Bi3Te2Se (P3m1) by PBE+D3(BJ) -> enthalpy of formation -0.23 eV atom⁻¹
V2SnGe (Pmmm, orthorhombic), at 8 GPa by PET-OMat-S (machine-learned potential) -> average volume per atom 15.4 Å^3/atom
Gd2Ru2Al (Cmce) by PBE+U -> cell parameter a 5.959 angstrom, cell length b 9.796 angstrom, cell parameter along the c axis 7.098 angstrom
HfTiSi4 (F222, orthorhombic) by PET-OMat-S (machine-learned potential) -> average volume per atom 15.3 Å^3/atom
CsTi2P2 (I4/mmm, tetragonal) by PBE -> density ρ 3.604 g/cm3, mean nearest-neighbour distance 2.740 angstrom, cell parameter a 4.246 angstrom, Ti-site bond length averaged over the 4 nearest neighbours 2.450 angstrom
Al2NP (R3m, rhombohedral), biaxial ε∥ = -1.5%, (0001) plane by PBE+D3(BJ) -> average volume per atom 14.5 Å^3/atom
Zn2PI (P3m1, trigonal) by LDA (remark: without LO-TO splitting) -> ω_max(Γ) 365 cm⁻¹
Cd2SSe (R3m, rhombohedral) by r2SCAN (remark: without LO-TO splitting) -> ω_max(Γ) 288 cm⁻¹
FeV2O6 (C2/m, monoclinic) by LDA (remark: doubtful: it includes the strain energy of another functional's geometry) -> enthalpy of formation -2.32 eV atom⁻¹ [lab value: FeV2O6 (phase not stated): formation enthalpy = -1899 kJ/mol (298 K)]
Pb2SSe (P4/nmm, tetragonal), biaxial ε∥ = -1.5%, (001) plane by r2SCAN -> cell parameter a 4.234 angstrom, cell parameter along the c axis 12.21 angstrom, density ρ 7.969 g/cm3, mean nearest-neighbour distance 2.978 angstrom, shortest bond length from S to its first coordination sphere 2.962 angstrom, maximum distance from S to its first-shell neighbors 3.027 angstrom
vacancy-ordered double perovskite Cs2PtI6 by HSE06@PBE -> calculated electronic band gap 1.27 eV [lab value: band gap = 1.3 eV (powder, experimental gap)]
Ba2ZrTiO6 (P4/mmm, tetragonal) by r2SCAN -> cell parameter a 4.120 angstrom, cell parameter along the c axis 8.170 angstrom, density ρ 6.103 g/cm3, mean nearest-neighbour distance 2.182 angstrom, shortest bond length from O to its first coordination sphere 1.945 angstrom, maximum distance from O to its first-shell neighbors 2.140 angstrom
VWO5 (Pmn21) by PBE -> average volume per atom 13.2 Å^3/atom
Cu3Au-type Pt3Zn by CHGNet 0.3.0 (machine-learned potential) -> polycrystalline longitudinal elastic wave velocity vl 3.730 km/s, transverse wave speed cT in a polycrystalline solid 1.272 km/s, Debye temperature from elastic wave velocities 173.8 K
Ga4Al3N7 (R3m, rhombohedral) by LDA -> hole effective mass mh* harmonically averaged over directions 0.636 m₀
ZrTe2, ultrathin sheet, uniaxially strained by -0.5% along a shortest lattice vector by PBE -> work function φ 4.88 eV
GeSi5N8 (R-3m, rhombohedral), biaxial ε∥ = +0.75%, (0001) plane by HSE06@PBE -> calculated smallest valence-to-conduction band gap at the same k-point 3.638 eV
NbAg (Pm-3m) by r²SCAN+rVV10 -> calculated electronic band gap 0.00 eV
K3CO3F (R-3c, rhombohedral), biaxially strained by +2% in the (10-10) plane, cell otherwise fixed by HSE06@PBE -> calculated electronic band gap 5.46 eV
In4N2PSb (Cm, monoclinic), biaxial ε∥ = +1%, (001) plane by PBEsol -> average volume per atom 22.0 Å^3/atom
Ti4CN3 (Pmmm), +3% biaxial strain in the (001) plane by GFN1-xTB (tight binding) -> strain energy 22.45 meV/atom, direction-averaged in-plane stress σip (positive for tension) 11.73 GPa
Ba2SnTiO6 (Pmm2, orthorhombic), fixed Pb2SnTiO6 cell by PBE -> static dielectric constant 27.2
Zr3TiO8 (R-3m) by PBEsol -> average volume per atom 10.4 Å^3/atom
CaCdCl4, ultrathin sheet, uniaxial ΔL/L0 = +3% along the in-plane direction orthogonal to a shortest lattice vector by RPBE -> calculated smallest valence-to-conduction band gap at the same k-point 3.990 eV